Relaxed structures from a DFT study of Be on Ba's site in BaTiO3 (R3m)

They can include metastable forms and reference structures, such as a clean host or a free molecule. Learned potentials proposed many of the starting structures, and made any amorphous part.

A periodic cell (Ba11BeO36Ti12), relaxed in r2SCAN with forces of up to 0.16 eV/Å left:
60
Lattice="-5.6797 6.5584 -4.6628 2.8399 8.198 4.6628 5.6797 6.5584 -4.6628" pbc="T T T"
O -2.859 9.806 -6.877
Ba 0.001 9.83 -6.929
O 2.842 9.844 -6.88
O -1.452 12.31 -6.883
O 1.39 12.291 -6.857
O 0.008 14.786 -6.866
O 1.497 17.363 -6.879
Ti 0.011 13.114 -5.98
Ti -2.781 8.268 -5.84
Ba 2.851 11.476 -4.652
O 2.788 6.533 -4.59
Ba 0.006 6.551 -4.644
O -1.5 8.905 -4.575
O 1.367 9.012 -4.555
O 4.25 9.047 -4.574
O -0.042 11.395 -4.577
Ba -2.839 11.478 -4.628
O 1.459 13.941 -4.576
O 4.241 13.967 -4.562
Ba 0.024 16.402 -4.622
O 2.819 16.369 -4.58
O -1.436 13.955 -4.524
O 1.361 18.834 -4.517
Ti 5.656 9.748 -3.601
Ti 2.869 14.746 -3.568
Ti 0.098 9.829 -3.48
Ba 0.142 13.035 -2.403
Ba 0.001 3.279 -2.311
O -1.437 5.811 -2.292
Ba -2.875 8.187 -2.342
Ba 2.861 8.178 -2.327
O 1.411 10.631 -2.286
Ba 5.743 13.128 -2.288
O 1.373 5.762 -2.237
O -0.005 8.188 -2.217
O -1.464 10.721 -2.228
O 4.235 10.672 -2.226
O 2.869 13.089 -2.239
O 1.343 15.563 -2.219
O 4.264 15.601 -2.243
O -2.61 13.365 -1.84
Ti -0.029 6.493 -1.239
Ti 2.967 11.515 -1.177
Ti 5.735 16.343 -1.232
Ti -2.795 11.471 -1.139
Be -1.8 14.524 -1.073
O -0.523 14.602 -0.106
Ba 0.027 9.8 0.005
O 1.393 2.55 0.109
O -0.045 4.918 0.068
O 2.836 9.823 0.079
O 4.237 12.286 0.07
O 1.335 12.364 0.086
O 1.485 7.346 0.169
O -1.404 12.105 0.206
Ti 2.861 8.231 1.08
Ti -0.103 13.017 1.106
Ti 5.799 13.19 1.102
O 1.348 9.068 2.37
O 4.145 9.058 2.486

A periodic cell (Ba11BeO36Ti12, charge +2), relaxed in r2SCAN with forces of up to 0.26 eV/Å left:
60
Lattice="-5.6797 6.5584 -4.6628 2.8399 8.198 4.6628 5.6797 6.5584 -4.6628" pbc="T T T"
O -2.742 9.837 -6.967
O 2.876 9.76 -6.914
Ba 0.002 9.853 -6.939
O 1.438 12.264 -6.896
O 0.026 14.75 -6.886
O -1.425 12.27 -6.774
O 1.502 17.33 -6.786
Ti 0.012 13.091 -6.003
O -2.804 6.54 -4.61
Ba -0.017 6.502 -4.619
O 1.478 8.916 -4.587
O -4.204 9.043 -4.6
O -1.346 8.993 -4.552
O 4.283 9.054 -4.565
Ba -2.838 11.461 -4.579
Ba 2.83 11.49 -4.639
O 4.295 13.933 -4.615
O 1.479 13.968 -4.568
Ba -0.003 16.37 -4.64
O 2.838 16.479 -4.555
O 2.949 6.525 -4.52
O 0.062 11.372 -4.535
O -1.407 13.942 -4.538
Ti 5.627 9.738 -3.586
Ti 0.017 9.777 -3.576
Ti 2.73 14.752 -3.457
Ti 2.673 4.859 -3.257
Ba 5.574 13.028 -2.374
Ba -0.04 3.242 -2.289
Ba -2.872 8.145 -2.307
Ba 2.878 8.17 -2.3
O -1.38 10.636 -2.262
Ba 0.017 13.104 -2.321
O -1.338 15.612 -2.257
O 1.481 15.554 -2.272
O -1.39 5.742 -2.234
O 1.432 5.697 -2.227
O 0.045 8.14 -2.224
O 1.475 10.636 -2.217
O 4.235 10.644 -2.217
O 2.851 13.098 -2.248
O 4.349 15.563 -2.241
O -2.819 13.219 -2.02
Ti -0.133 6.585 -1.155
Ti -2.666 11.324 -1.218
Ti 2.82 11.435 -1.234
Ti 5.632 16.445 -1.214
Ti -0.136 16.286 -1.09
O 6.902 13.75 -0.058
Ba 0.034 9.797 0.04
O 0.023 4.849 0.116
O 1.488 7.371 0.138
O 2.84 9.823 0.116
O -1.418 12.261 0.117
O 1.379 12.311 0.099
O 4.39 12.307 0.115
Ti 2.887 8.191 1.04
Ti -0.073 13.11 1.068
O 1.542 8.9 2.62
Be 2.178 7.771 3.482

A periodic cell (Ba11BeO36Ti12), relaxed in r2SCAN with forces of up to 0.19 eV/Å left:
60
Lattice="-5.6797 6.5584 -4.6628 2.8399 8.198 4.6628 5.6797 6.5584 -4.6628" pbc="T T T"
Ba 0.001 9.902 -6.991
O 2.944 9.808 -6.854
O -2.718 9.93 -6.938
O 1.562 12.277 -6.923
O 0.222 14.834 -6.789
Ti 0.013 13.265 -5.868
Ti 2.752 8.233 -5.827
Ti -2.957 8.14 -5.717
O 0.032 11.428 -4.67
O -1.307 13.869 -4.712
O 1.483 18.775 -4.659
O -2.734 6.552 -4.61
Ba 0.032 6.578 -4.609
O -4.105 9.03 -4.624
O -1.308 9.005 -4.592
O 1.55 8.989 -4.594
Ba -2.833 11.508 -4.616
Ba 2.86 11.496 -4.602
O 1.509 13.901 -4.574
O 2.908 16.341 -4.589
Ba -0.003 16.424 -4.589
O 4.477 8.54 -4.389
Be 4.344 6.984 -4.021
Ti -2.957 5.008 -3.487
Ti -0.077 9.927 -3.521
Ti 2.766 14.823 -3.478
Ti 2.761 4.864 -3.436
Ti 5.691 9.849 -3.397
O 4.469 6.09 -2.686
O -1.314 5.747 -2.264
O 1.555 5.741 -2.303
Ba -2.789 8.241 -2.279
O 4.35 10.591 -2.321
O -4.175 10.686 -2.303
O -1.322 10.653 -2.326
O 1.483 10.705 -2.259
O -2.766 13.099 -2.28
Ba 5.687 13.127 -2.268
Ba -0.021 13.159 -2.3
O -1.319 15.62 -2.287
O 1.514 15.556 -2.307
Ba 0 3.244 -2.237
O 0.059 8.155 -2.222
O 2.915 13.084 -2.227
O 4.327 15.6 -2.247
Ba 2.752 8.303 -2.141
Ti -0.075 6.607 -1.149
Ti -2.895 11.626 -1.12
Ti 2.743 11.552 -1.119
Ba -0.014 9.865 0.036
O 5.84 14.708 -0.018
O 0.012 4.769 0.059
O -1.323 7.328 0.056
O 1.495 7.353 0.118
O 2.891 9.814 0.092
O -1.329 12.274 0.086
O 1.497 12.284 0.051
O 4.332 12.307 0.092
Ti 2.739 8.256 1.28
O 1.464 9.018 2.317

A periodic cell (Ba11BeO36Ti12), relaxed in r2SCAN with forces of up to 0.18 eV/Å left:
60
Lattice="-5.6797 6.5584 -4.6628 2.8399 8.198 4.6628 5.6797 6.5584 -4.6628" pbc="T T T"
O 2.853 9.812 -6.973
Ba -0.096 9.872 -7.008
O 1.467 12.251 -6.963
O -1.389 12.267 -6.9
O 0.034 14.711 -6.907
Ti 2.602 8.334 -5.921
Ti -0.095 13.142 -5.923
Ti -3.003 8.149 -5.793
Be 4.453 7.247 -5.133
O 4.393 8.764 -4.656
O -4.176 8.987 -4.669
O 1.462 8.981 -4.656
O 2.876 16.403 -4.686
O 1.461 18.766 -4.686
O -2.782 6.528 -4.641
O 3.133 6.534 -4.64
O -1.363 8.997 -4.624
O 0.038 11.413 -4.604
Ba 2.823 11.493 -4.631
O -1.39 13.916 -4.631
O 1.469 13.921 -4.627
Ti -3.035 5.001 -3.555
Ti 2.774 4.885 -3.467
Ti -0.124 9.879 -3.521
Ti 5.661 9.86 -3.458
Ti 2.71 14.692 -3.46
O 1.491 5.721 -2.364
O 4.309 10.579 -2.384
O -2.792 13.063 -2.363
O -1.376 5.725 -2.297
O 0.046 8.128 -2.281
Ba -2.883 8.187 -2.324
Ba 2.836 8.175 -2.312
O -4.245 10.621 -2.336
O -1.365 10.605 -2.335
O 1.477 10.65 -2.289
Ba -0.032 13.088 -2.303
O 2.877 13.136 -2.346
Ba 5.658 13.098 -2.292
O 1.481 15.545 -2.349
O -1.342 15.568 -2.326
O 4.3 15.575 -2.316
O 0.013 18.027 -2.336
Ti -0.12 6.58 -1.206
Ti 2.72 11.417 -1.095
Ti -2.923 11.458 -1.07
O 0.015 4.805 0.024
Ba 2.814 4.896 -0.012
O -1.352 7.331 -0.012
Ba -0.021 9.809 -0.008
Ba 5.639 9.818 0.021
O 2.854 9.887 0.021
O -1.384 12.262 0.024
O 1.461 12.278 -0.012
O 4.328 12.348 0.018
Ba 2.806 14.729 0.013
O 1.473 7.407 0.108
Ti 2.823 8.049 1.255
Ba 2.808 11.449 2.348
O 1.571 8.918 2.586

A periodic cell (Ba25BeO78Ti26), relaxed in r2SCAN with forces of up to 0.12 eV/Å left:
130
Lattice="-2.8399 11.4772 -4.6628 -8.5196 -1.6396 -9.3255 -5.6797 6.5584 9.3255" pbc="T T T"
O -9.922 4.127 -11.57
O -9.963 8.991 -11.52
Ti -11.372 9.831 -10.67
Ba -8.536 8.198 -9.309
O -14.199 13.071 -9.251
O -8.535 3.272 -9.241
O -9.973 5.749 -9.222
O -11.379 8.159 -9.223
O -12.816 10.666 -9.239
O -9.903 10.678 -9.233
O -7.11 10.668 -9.229
Ti -8.532 1.562 -8.285
Ti -11.364 6.56 -8.238
Ti -8.5 11.475 -8.249
Ba -8.525 4.908 -6.996
Ba -11.347 9.834 -7.016
Ba -5.644 9.866 -6.952
O -8.525 0.003 -6.9
O -9.98 2.472 -6.9
O -7.069 2.493 -6.891
O -11.371 4.896 -6.877
O -5.661 4.919 -6.889
O -12.816 7.398 -6.893
O -9.908 7.398 -6.885
O -7.106 7.395 -6.891
O -8.505 9.817 -6.901
O -12.739 12.301 -6.899
O -9.955 12.306 -6.894
Ti -11.35 3.265 -5.924
Ti -5.684 3.274 -5.917
Ti -8.484 8.219 -5.901
Ti -11.319 13.101 -5.912
Ba -8.502 1.625 -4.676
Ba -11.339 6.56 -4.661
Ba -5.67 6.572 -4.658
Ba -14.185 11.448 -4.661
Ba -8.493 11.479 -4.666
O -5.675 1.615 -4.577
O -9.894 4.109 -4.57
O -7.107 4.117 -4.562
O -4.227 4.105 -4.567
O -12.755 9.029 -4.571
O -9.964 9.049 -4.563
O -7.079 9.034 -4.566
O -11.368 11.467 -4.569
O -5.712 11.466 -4.595
O -9.941 13.939 -4.56
O -12.866 14.011 -4.567
O -8.517 6.533 -4.55
O -4.306 8.982 -4.536
O -15.605 13.747 -4.458
Ti -8.481 4.916 -3.586
Ti -2.842 4.883 -3.565
Ti -11.353 9.852 -3.593
Ti -5.597 9.89 -3.611
Ti -14.318 14.67 -3.561
Ba -11.227 3.19 -2.406
Ba -5.663 13.105 -2.364
Ba -5.653 3.264 -2.321
Ba -14.205 8.192 -2.313
Ba -8.484 8.223 -2.342
Ba -2.875 8.188 -2.296
Ba -11.388 13.129 -2.332
O -12.796 15.654 -2.291
O -4.235 0.844 -2.24
O -8.495 3.246 -2.233
O -2.838 3.277 -2.244
O -10.012 5.736 -2.202
O -7.098 5.747 -2.231
O -4.292 5.746 -2.234
O -12.862 5.787 -2.163
O -11.357 8.166 -2.244
O -5.695 8.156 -2.205
O -12.81 10.672 -2.237
O -9.937 10.679 -2.232
O -7.15 10.693 -2.222
O -4.286 10.654 -2.22
O -14.194 13.105 -2.211
O -8.537 13.107 -2.221
Ti -8.526 11.491 -1.256
Ti -2.77 1.6 -1.245
Ti -11.305 6.643 -1.201
Ti -5.679 6.552 -1.248
Ti -14.214 11.441 -1.23
Be -13.149 4.697 -1.069
O -11.87 4.765 -0.097
Ba -8.512 4.899 0.005
Ba -2.843 4.913 0.006
Ba -5.688 9.835 -0.004
Ba -11.374 9.865 0.016
Ba -8.519 14.754 0.002
O -4.309 2.489 0.115
O -1.425 2.507 0.064
O -5.711 4.892 0.102
O -9.978 7.303 0.099
O -7.162 7.385 0.109
O -4.255 7.378 0.118
O -12.782 7.468 0.086
O -8.558 9.778 0.101
O -12.752 12.318 0.108
O -9.969 12.332 0.114
O -7.094 12.304 0.111
O -11.389 14.744 0.078
Ti -5.679 3.274 1.086
Ti -8.506 8.208 1.125
Ti -11.379 13.134 1.079
Ti -5.668 13.095 1.062
Ba -11.417 6.534 2.313
Ba -5.684 6.547 2.341
Ba -8.532 11.5 2.341
O -7.152 4.119 2.437
O -4.256 4.121 2.436
O -8.522 6.545 2.448
O -9.971 9.022 2.414
O -7.098 9.029 2.412
O -5.692 11.455 2.426
O -7.133 14.018 2.434
O -9.863 14.091 2.417
O -8.282 16.655 2.843
Ti -8.564 4.908 3.406
Ti -5.678 9.845 3.412
Ti -8.483 14.763 3.525
Ba -8.531 8.193 4.669
O -5.67 8.174 4.746
O -8.537 13.086 4.735
O -7.038 5.715 4.829
O -4.278 5.746 4.819
O -7.12 10.667 4.754
Ti -5.674 6.6 5.747
O -7.153 7.426 7.026

A periodic cell (Ba25BeO78Ti26, charge +2), relaxed in r2SCAN:
130
Lattice="-2.8399 11.4772 -4.6628 -8.5196 -1.6396 -9.3255 -5.6797 6.5584 9.3255" pbc="T T T"
O -9.961 4.115 -11.538
O -9.969 9.014 -11.527
Ti -11.394 9.85 -10.645
Ba -8.575 8.203 -9.311
O -8.544 3.246 -9.203
O -9.995 5.745 -9.194
O -11.376 8.158 -9.174
O -12.818 10.692 -9.205
O -9.936 10.692 -9.212
O -7.153 10.676 -9.229
O -14.232 13.099 -9.2
Ti -8.555 1.542 -8.27
Ti -11.398 6.561 -8.215
Ti -8.582 11.492 -8.237
Ba -8.566 4.881 -6.967
Ba -11.386 9.847 -6.973
Ba -5.831 9.8 -7.029
O -8.553 0.01 -6.874
O -10.01 2.476 -6.858
O -7.079 2.482 -6.865
O -11.405 4.893 -6.856
O -5.685 4.917 -6.877
O -9.934 7.386 -6.856
O -7.137 7.367 -6.891
O -8.551 9.798 -6.861
O -12.787 12.319 -6.871
O -9.987 12.314 -6.87
Ti -11.384 3.265 -5.895
Ti -5.726 3.273 -5.892
Ti -8.599 8.183 -5.867
Ti -11.422 13.113 -5.884
O -4.501 10.527 -4.707
Ba -8.547 1.658 -4.638
Ba -5.755 6.516 -4.615
Ba -11.388 6.563 -4.627
Ba -14.184 11.48 -4.6
Ba -8.595 11.468 -4.63
O -5.7 1.63 -4.538
O -9.95 4.124 -4.536
O -7.15 4.128 -4.539
O -4.244 4.156 -4.518
O -8.544 6.553 -4.538
O -12.775 9.036 -4.538
O -9.959 9.027 -4.538
O -6.978 9.05 -4.53
O -11.378 11.455 -4.537
O -5.617 11.481 -4.497
O -15.677 13.91 -4.527
O -12.868 13.958 -4.542
O -9.919 13.965 -4.526
Ti -14.326 14.813 -3.595
Ti -8.587 4.923 -3.543
Ti -2.866 4.931 -3.537
Ti -11.407 9.817 -3.532
Ti -5.877 9.817 -3.238
Ba -11.392 3.314 -2.295
Ba -5.743 3.271 -2.304
O -12.765 5.773 -2.271
Ba -14.225 8.183 -2.283
Ba -8.611 8.162 -2.265
O -5.628 8.216 -2.29
Ba -11.451 13.134 -2.31
Ba -5.688 13.142 -2.281
O -4.206 0.843 -2.206
O -8.548 3.263 -2.205
O -2.841 3.26 -2.247
O -9.987 5.748 -2.214
O -7.083 5.779 -2.193
O -4.302 5.763 -2.196
O -11.385 8.182 -2.217
Ba -2.833 8.22 -2.241
O -12.826 10.661 -2.216
O -9.936 10.697 -2.188
O -7.14 10.657 -2.229
O -14.238 13.063 -2.18
O -8.542 13.112 -2.218
O -12.777 15.612 -2.211
O -4.314 10.648 -2.101
Ti -2.933 1.752 -1.176
Ti -11.476 6.52 -1.219
Ti -14.249 11.45 -1.216
Ti -5.698 6.467 -1.15
Ti -8.676 11.541 -1.112
Ba -8.579 4.919 0.024
Ba -11.419 9.822 0.035
Ba -8.567 14.779 0.036
O -4.252 2.4 0.098
O -1.453 2.529 0.102
O -11.376 4.9 0.092
O -5.688 4.902 0.095
Ba -2.85 4.935 0.06
O -12.807 7.409 0.082
O -9.925 7.407 0.14
O -7.131 7.411 0.109
O -4.273 7.399 0.124
O -8.546 9.835 0.119
Ba -5.713 9.837 0.099
O -12.769 12.31 0.136
O -9.946 12.315 0.114
O -7.095 12.315 0.113
O -11.383 14.71 0.123
Ti -8.561 8.205 1.106
Ti -5.674 13.106 1.074
Ti -5.77 3.272 1.196
Ti -11.481 13.131 1.157
Ba -11.418 6.554 2.321
O -7.122 4.103 2.427
O -4.275 4.107 2.439
Ba -5.714 6.567 2.357
Ba -8.565 11.46 2.371
O -7.138 13.971 2.419
O -8.53 6.532 2.454
O -9.974 9.037 2.464
O -4.317 9.042 2.468
O -7.101 9.057 2.473
O -5.711 11.473 2.456
O -9.93 14.074 2.554
O -8.569 16.519 2.676
Ti -8.593 4.944 3.438
Ti -5.707 9.862 3.434
Ti -8.405 14.661 3.457
Be -9.234 17.649 3.487
Ba -8.567 8.208 4.684
O -4.334 5.74 4.797
O -7.109 5.759 4.813
O -5.743 8.197 4.792
O -7.163 10.737 4.787
O -8.594 13.22 4.793
Ti -5.695 6.594 5.714
O -7.025 7.286 7.295

A periodic cell (Ba11BeO36Ti12), relaxed in r2SCAN with forces of up to 0.21 eV/Å left:
60
Lattice="-5.6797 6.5584 -4.6628 2.8399 8.198 4.6628 5.6797 6.5584 -4.6628" pbc="T T T"
Ba 0.003 9.848 -6.973
O 2.889 9.74 -6.876
O -2.878 9.755 -6.858
O -1.419 12.285 -6.865
O 1.433 12.278 -6.871
O 0.01 14.767 -6.864
O 1.475 17.291 -6.861
Ti 0.015 13.105 -6.015
Ti -2.837 8.198 -5.82
Ba 0.002 6.547 -4.646
O -1.417 9.017 -4.56
O 1.41 9.018 -4.569
O 0.002 11.432 -4.551
Ba -2.845 11.456 -4.636
Ba 2.851 11.48 -4.649
O -1.428 13.946 -4.582
O 1.452 13.967 -4.559
O 4.231 13.973 -4.556
Ba 0.014 16.42 -4.631
O 2.844 16.408 -4.557
O -2.8 6.533 -4.541
O 2.801 6.524 -4.542
O -4.254 9.074 -4.532
O 4.268 9.067 -4.546
O 1.384 18.83 -4.536
Ti 5.674 9.775 -3.589
Ti 2.832 14.721 -3.568
Ti 0.009 9.849 -3.547
Ba 2.865 8.182 -2.386
Ba 0.008 3.277 -2.316
Ba -2.853 8.195 -2.316
Ba -0.011 13.125 -2.308
Ba 5.691 13.102 -2.306
O -1.399 5.744 -2.225
O 1.393 5.755 -2.218
O -0.004 8.183 -2.229
O -1.458 10.725 -2.228
O 1.439 10.67 -2.241
O 4.224 10.684 -2.209
O 2.838 13.118 -2.246
O 1.348 15.586 -2.223
O 4.34 15.579 -2.225
O -2.835 13.282 -2.042
O -1.564 15.497 -2.033
Ti -0.014 6.519 -1.255
Ti 2.846 11.508 -1.232
Ti 5.674 16.394 -1.174
Ti -2.848 11.467 -1.138
Ba -0.014 9.855 0.009
O 0.001 4.904 0.107
O 1.433 7.388 0.091
O 2.835 9.824 0.088
O -1.379 12.263 0.122
O 1.397 12.311 0.091
O 4.282 12.311 0.1
Ti 2.846 8.19 0.908
Ti -0.053 13.15 1.062
Ti 5.73 13.148 1.073
O 1.559 8.932 2.631
Be 2.837 8.195 3.216

A periodic cell (Ba25BeO78Ti26), relaxed in r2SCAN:
130
Lattice="-2.8399 11.4772 -4.6628 -8.5196 -1.6396 -9.3255 -5.6797 6.5584 9.3255" pbc="T T T"
O -9.924 4.11 -11.558
O -9.933 9.015 -11.534
Ti -11.357 9.833 -10.665
Ba -8.52 8.195 -9.31
O -8.518 3.247 -9.217
O -9.96 5.748 -9.216
O -11.356 8.166 -9.22
O -12.815 10.683 -9.219
O -9.895 10.683 -9.22
O -7.108 10.675 -9.22
O -14.204 13.105 -9.219
Ti -8.518 1.565 -8.26
Ti -11.349 6.567 -8.24
Ti -8.518 11.467 -8.24
Ba -8.515 4.908 -6.99
Ba -11.346 9.843 -7
Ba -5.668 9.846 -6.963
O -8.517 0.005 -6.869
O -9.959 2.47 -6.879
O -7.056 2.484 -6.87
O -11.36 4.89 -6.884
O -5.664 4.909 -6.879
O -12.81 7.405 -6.89
O -9.911 7.396 -6.88
O -7.115 7.395 -6.887
O -8.511 9.818 -6.889
O -12.75 12.315 -6.891
O -9.947 12.317 -6.879
Ti -11.332 3.26 -5.92
Ti -5.681 3.278 -5.904
Ti -8.497 8.206 -5.892
Ti -11.363 13.125 -5.894
Ba -11.326 6.573 -4.659
Ba -5.684 6.565 -4.65
Ba -8.508 1.636 -4.644
O -9.914 4.111 -4.554
O -7.118 4.114 -4.55
O -12.76 9.028 -4.566
O -7.075 9.031 -4.557
O -11.36 11.444 -4.557
Ba -14.187 11.494 -4.646
Ba -8.518 11.464 -4.647
O -9.901 13.945 -4.553
O -12.799 13.951 -4.558
O -5.661 1.624 -4.544
O -4.218 4.124 -4.543
O -8.52 6.529 -4.55
O -9.967 9.026 -4.549
O -4.295 8.992 -4.545
O -5.721 11.458 -4.544
O -15.582 13.912 -4.545
Ti -8.511 4.908 -3.572
Ti -2.825 4.923 -3.562
Ti -11.369 9.839 -3.572
Ti -5.617 9.872 -3.594
Ti -14.26 14.791 -3.594
Ba -11.362 3.286 -2.298
Ba -5.661 3.271 -2.312
Ba -14.197 8.196 -2.3
Ba -8.515 8.196 -2.324
Ba -2.835 8.223 -2.32
Ba -11.375 13.115 -2.327
Ba -5.658 13.098 -2.325
O -4.153 0.827 -2.22
O -2.789 3.207 -2.229
O -8.514 3.257 -2.224
O -10.031 5.742 -2.224
O -7.084 5.746 -2.222
O -4.273 5.74 -2.228
O -11.404 8.116 -2.229
O -5.679 8.154 -2.215
O -12.802 10.66 -2.23
O -9.927 10.659 -2.22
O -7.137 10.672 -2.206
O -4.265 10.655 -2.206
O -14.198 13.072 -2.208
O -8.521 13.092 -2.225
O -12.752 15.592 -2.22
O -12.921 5.662 -2.036
Ti -5.671 6.561 -1.252
Ti -2.833 1.637 -1.153
Ti -11.359 6.559 -1.156
Ti -14.203 11.468 -1.236
Ti -8.519 11.468 -1.241
Ba -8.518 4.909 0.006
Ba -2.825 4.923 0.01
Ba -11.372 9.846 0.013
Ba -5.681 9.838 0.004
Ba -8.519 14.728 0.01
O -4.255 2.455 0.095
O -1.423 2.506 0.116
O -11.315 4.9 0.116
O -5.669 4.875 0.106
O -12.77 7.424 0.114
O -9.94 7.384 0.094
O -7.137 7.391 0.108
O -4.236 7.391 0.104
O -8.532 9.809 0.114
O -12.748 12.316 0.112
O -9.963 12.323 0.117
O -7.084 12.32 0.117
O -11.354 14.741 0.103
Ti -5.678 3.275 1.104
Ti -8.523 8.204 1.102
Ti -11.362 13.125 1.09
Ti -5.666 13.125 1.079
Ba -11.383 6.549 2.336
Ba -5.675 6.557 2.274
Ba -8.527 11.502 2.345
O -7.116 4.112 2.43
O -4.233 4.104 2.434
O -8.521 6.537 2.432
O -9.952 9.031 2.441
O -7.08 9.041 2.433
O -5.689 11.475 2.435
O -9.89 14.026 2.44
O -7.151 14.028 2.444
O -8.518 16.572 2.63
Ti -8.544 4.908 3.404
Ti -5.678 9.87 3.405
Ti -8.516 14.77 3.51
Ba -8.543 8.217 4.673
O -7.081 5.754 4.754
O -4.275 5.751 4.756
O -5.681 8.191 4.75
O -7.12 10.683 4.764
O -8.515 13.119 4.758
Ti -5.677 6.565 5.579
O -6.952 7.302 7.297
Be -5.676 6.565 7.88

A periodic cell (Ba11BeO36Ti12, charge +2), relaxed in HSE06 with forces of up to 0.17 eV/Å left:
60
Lattice="-5.6797 6.5584 -4.6628 2.8399 8.198 4.6628 5.6797 6.5584 -4.6628" pbc="T T T"
O -2.728 9.845 -6.976
O 2.884 9.741 -6.897
Ba 0.004 9.837 -6.932
O 1.434 12.269 -6.883
O 0.028 14.75 -6.88
O -1.401 12.286 -6.763
O 1.531 17.341 -6.747
Ti 0.016 13.105 -6.038
Ba 2.837 11.48 -4.656
O -2.799 6.549 -4.622
O 1.485 8.914 -4.573
O -4.194 9.052 -4.61
O 4.299 9.063 -4.553
Ba -2.845 11.459 -4.595
O 4.29 13.932 -4.612
O 2.959 6.512 -4.495
O -1.316 9.005 -4.538
O 0.08 11.362 -4.529
O -1.422 13.946 -4.515
O 1.51 13.985 -4.546
O 2.858 16.47 -4.548
Ti 5.637 9.733 -3.629
Ti 0.03 9.787 -3.613
Ti 2.722 14.779 -3.478
Ti 2.644 4.855 -3.253
Ba 5.562 13.019 -2.401
Ba -2.883 8.142 -2.336
Ba 2.878 8.172 -2.298
O -1.381 10.645 -2.257
Ba 0.009 13.113 -2.345
O -1.306 15.639 -2.255
O 1.491 15.553 -2.281
O 1.428 5.688 -2.222
O -1.377 5.763 -2.211
O 0.045 8.13 -2.211
O 1.477 10.64 -2.198
O 4.218 10.647 -2.194
O 2.842 13.07 -2.235
O 4.375 15.564 -2.214
O -2.82 13.212 -1.997
Ti 2.819 11.426 -1.271
Ti -0.147 6.618 -1.177
Ti -2.652 11.322 -1.229
Ti 5.625 16.444 -1.226
Ti -0.144 16.289 -1.111
O 6.855 13.751 -0.064
Ba 0.039 9.784 0.039
Ba 5.653 9.795 0.006
Ba 2.805 14.705 0.015
O 0.019 4.821 0.137
O 2.825 9.806 0.14
O -1.4 12.257 0.134
O 1.353 12.33 0.121
O 4.386 12.312 0.145
O 1.5 7.369 0.151
Ti 2.869 8.182 1.033
Ti -0.079 13.127 1.02
Ba 2.775 11.434 2.36
O 1.541 8.888 2.633
Be 2.133 7.74 3.473

A periodic cell (Ba11BeO36Ti12), relaxed in HSE06 with forces of up to 0.14 eV/Å left:
60
Lattice="-5.6797 6.5584 -4.6628 2.8399 8.198 4.6628 5.6797 6.5584 -4.6628" pbc="T T T"
O -2.859 9.782 -6.86
Ba -0.002 9.825 -6.937
O 0.001 14.783 -6.862
O 2.836 9.838 -6.85
O 1.366 12.302 -6.839
Ti -0.012 13.135 -6.033
Ti -2.764 8.274 -5.854
Ba 2.852 11.475 -4.674
O 2.777 6.518 -4.582
O 4.244 9.061 -4.566
O -0.047 11.364 -4.56
Ba -2.845 11.47 -4.647
O 1.485 13.948 -4.554
Ba 0.035 16.401 -4.645
O 2.816 16.357 -4.569
O -1.495 8.899 -4.549
O 1.341 9.015 -4.528
O -1.431 13.962 -4.509
O 4.238 13.972 -4.541
Ti 5.638 9.766 -3.655
Ti 2.88 14.752 -3.61
Ti 0.097 9.836 -3.512
Ba -2.883 8.197 -2.355
Ba 0.155 13.018 -2.435
O -1.428 5.829 -2.274
Ba 2.842 8.187 -2.344
O 1.42 10.639 -2.272
Ba 5.742 13.133 -2.318
O 1.35 5.766 -2.218
O 4.219 5.764 -2.211
O -0.007 8.178 -2.19
O -1.469 10.732 -2.201
O 4.23 10.676 -2.212
O -4.155 10.849 -2.188
O 2.867 13.066 -2.221
O 1.332 15.57 -2.195
O 4.272 15.607 -2.221
O -2.573 13.347 -1.822
Ti -0.036 6.51 -1.279
Ti 5.733 16.356 -1.28
Ti -2.775 11.472 -1.156
Ti 2.971 11.502 -1.218
Be -1.768 14.508 -1.088
O -0.51 14.567 -0.102
Ba 0.036 9.799 -0.012
Ba 2.858 14.742 0
O 1.384 2.566 0.128
O -0.054 4.906 0.079
O 2.848 9.807 0.095
O 4.236 12.28 0.072
O 1.307 12.371 0.108
O 1.52 7.348 0.205
O -1.403 12.084 0.246
O 7.019 12.285 0.164
Ti 2.885 8.233 1.066
Ti -0.118 13.008 1.072
Ti 5.783 13.192 1.061
Ba 2.837 11.473 2.328
O 1.333 9.077 2.377
O 4.162 9.06 2.513

A periodic cell (Ba11BeO36Ti12, charge +1, net moment 1 μB), relaxed in HSE06 with forces of up to 0.12 eV/Å left:
60
Lattice="-5.6797 6.5584 -4.6628 2.8399 8.198 4.6628 5.6797 6.5584 -4.6628" pbc="T T T"
O -2.859 9.791 -6.881
Ba 0.009 9.855 -6.911
O 2.822 9.862 -6.932
O -0.009 14.783 -6.874
O 1.496 17.354 -6.878
O 1.365 12.315 -6.78
Ti -0.012 13.144 -6.029
Ti -2.767 8.307 -5.874
Ba 0.04 6.577 -4.67
O 2.792 6.542 -4.607
O -1.522 8.889 -4.563
O 4.236 9.074 -4.599
Ba -2.834 11.47 -4.64
Ba 2.854 11.486 -4.644
Ba 0.036 16.397 -4.647
O 2.868 16.432 -4.554
O 1.339 9.029 -4.536
O -0.061 11.374 -4.544
O -1.448 13.954 -4.515
O 1.493 14.005 -4.541
O 4.23 13.98 -4.546
Ti 5.647 9.756 -3.669
Ti 2.891 14.751 -3.593
Ti 0.108 9.874 -3.501
Ti -2.741 4.838 -3.436
Ba -2.889 8.189 -2.352
Ba 2.859 8.212 -2.358
Ba 0.157 13.039 -2.41
O -1.478 5.797 -2.329
O 1.397 10.634 -2.272
Ba 5.747 13.119 -2.324
O 1.342 5.765 -2.224
O 4.209 5.756 -2.228
O -0.012 8.139 -2.181
O -1.477 10.7 -2.213
O 4.22 10.682 -2.217
O 2.874 13.087 -2.235
O 1.325 15.576 -2.187
O 4.284 15.615 -2.218
O -2.612 13.295 -1.838
Ti 5.745 16.31 -1.258
Ti 0.044 6.543 -1.246
Ti -2.815 11.413 -1.195
Ti 3.002 11.535 -1.198
Be -1.819 14.443 -1.082
O -0.609 14.371 -0.061
Ba 0.052 9.801 -0.013
O 1.384 2.535 0.105
O -0.05 4.894 0.07
O 2.857 9.793 0.103
O 4.236 12.289 0.06
O 7.01 12.283 0.14
O 1.359 12.354 0.114
O 1.477 7.343 0.152
O -1.426 12.166 0.224
Ti 2.887 8.227 1.055
Ti 5.826 13.205 1.057
Ba 2.874 11.451 2.347
O 1.328 9.072 2.368
O 4.153 9.007 2.533
